DFT results

GGA-PBEsol run on GdSH in #194 finished: magnetization M = 2.33 μ_B/atom
r²SCAN-L run on HfZnIn in #194 finished: density of states within about 0.2 eV of the Fermi energy = 0.371 states/eV per atom
r²SCAN run on In5Ga2P7 in #160 finished: effective mass of electrons = 0.16 m_0
rVV10 run on Hf2S3Se in #6, -0.75% biaxial strain in the (100) plane finished: ΔE vs. the undeformed cell = 1.275 meV atom⁻¹, ⟨σ∥⟩ (tension positive) = -1.170 GPa
LDA run on RuAl2 in #225 finished: density of states within about 0.2 eV of the Fermi energy = 0.405 states/eV per atom, average vF = 7.698 10⁵ m/s
PET-OMAD-S (machine-learned potential) run on Mg3ZnSeTe3 in Cm, +0.75% biaxial strain in the (100) plane (remark: without LO-TO splitting) finished: highest Γ-point phonon frequency = 282 cm-1
MACE-MPA-0 (machine-learned potential) run on La4AuGa in #123 finished: bulk elastic modulus = 38 GPa
HSE run on TiIrCu in #63, at 2.5 GPa finished: calculated energy gap = 0.00 eV
HSE run on CsSiS3 in #2, +1.5% uniaxial strain along [100] finished: calculated minimum direct band gap = 3.566 eV
HSE run on CaYAgIn in #216 finished: density of states within about 0.2 eV of the Fermi energy = 0.421 states/eV per atom, average vF = 6.854 10⁵ m/s
rVV10 run on Sn2GeS2Se4 in #156 finished: cell volume per atom = 24.7 Å3/atom
rev-vdW-DF2 run on 2H-TaS2 finished: frequency of the lowest Γ-point optical mode (negative values denote imaginary frequencies) = 26.06 cm-1
LDA run on Al3Ga in #221 finished: frequency of the lowest Γ-point optical mode (negative values denote imaginary frequencies) = 118.9 cm-1
LDA run on TiV2Mo in #225 finished: density of states within about 0.2 eV of the Fermi energy = 1.667 states/eV per atom, average vF = 3.828 10⁵ m/s, isotropic shear modulus μ (Hill approximation) = 37.52 GPa, Young's modulus E in the Hill approximation = 106.0 GPa, elastic tensor component C11 = 303.3 GPa, elastic tensor component C12 = 154.4 GPa
PBEsol+DMFT run on YRuO3 in Pnma, +0.8% biaxial strain in the (010) plane finished: calculated energy gap = 0.00 eV; vs expt.: unstrained YRuO3 (Pnma): band gap = 0.07 eV (temperature dependence of resistivity)
HISS run on HfFe5 in #216, at 5 GPa finished: frequency of the lowest Γ-point optical mode (negative values denote imaginary frequencies) = 157.9 cm-1